Crystal & Space group & System & Functional & Remark & Highest-frequency Γ mode without LO–TO splitting [1/cm] & experiment \\
\hline
CsLiTa$_{2}$O$_{6}$ & No. 225 & - & MACE-MPA-0+D3(BJ) (machine-learned potential) & without LO-TO splitting & 860 & - \\
half-Heusler yttrium platinum antimonide & - & - & SevenNet-0 (machine-learned potential) & without LO-TO splitting & 154 & - \\
rhombohedral GaLaO$_{3}$ & - & -1.2% biaxial strain in the (0001) plane & PET-MAD-S 1.6+D3(BJ) (machine-learned potential) & without LO-TO splitting & 742 & - \\
InGaN$_{2}$ & No. 160 & - & r2SCAN & without LO-TO splitting & 663 & - \\
wurtzite gallium(III) nitride & - & - & PBE & without LO-TO splitting & 656 & highest zone-centre phonon 692 cm⁻¹ (300 K, inelastic x-ray scattering) \\
wurtzite cadmium(II) oxide & - & - & r2SCAN & without LO-TO splitting & 440 & CdO (rocksalt, Fm-3m): highest zone-centre phonon 262 cm⁻¹ (infrared measurements) \\
Fe2PtNi5 & Cmmm & - & EAM (force field) & without LO-TO splitting & 304 & - \\
MgCdZnO$_{3}$ & No. 156 & +2% biaxial strain in the (11-20) plane, other dimensions held & PBEsol & without LO-TO splitting & 500 & - \\